Calculated properties

When K3RbCu2Au2Cl4Br8 in P-4m2 is calculated with HSE06, the density is 4.025 g/cm³, the mean distance to the nearest neighbour is 2.636 Å, the lattice constant a is 7.588 Å, the lattice constant c is 10.78 Å, the mean distance from Rb to its 12 nearest neighbours is 3.836 Å and the mean distance from K to its 12 nearest neighbours is 3.812 Å. We ran r2SCAN on silicon-site rhenium in tetragonal Ba3SiO5 in No. 140 (sublattice concentration 1/4) (remark: doubtful) and found that its largest spin moment on one atom is 0.398 μB. When rhombohedral MgTe in No. 166 is calculated with HSE12, the calculated smallest direct gap is 3.264 eV. Measurements on MgTe (F-43m) find a band gap of 3.5 eV (quoted in the Experimental column of Table 1). When a neutral oxygen vacancy defect (site 4 of 4) in triclinic NaMoO2 in No. 2 (simulation box of 32 atoms) is calculated with HSE06, the calculated widest gap near the Fermi level is 1.049 eV and the calculated gap between filled and empty levels is 1.049 eV. We ran r²SCAN+SOC on rhombohedral BaSrIrGa in No. 160 and found that its density of states within about 0.2 eV of the Fermi level is 0.707 states/eV per atom and its mean Fermi velocity is 2.647 10⁵ m/s. We ran HSE06 on a tetragonal Sr4PbSe5(100) slab in No. 87 (film thickness 4.9 Å) and found that its ionization potential is 4.49 eV. We ran PBEsol on rhombohedral InGa4P4As in No. 160 and found that its volume is 21.6 Å³ per atom. When a monoclinic BiSb3Te6(010) slab in No. 11 (film thickness 6.4 Å) is calculated with HISS (remark: doubtful: it includes the strain energy of another functional's geometry), the surface energy is 0.32 J/m².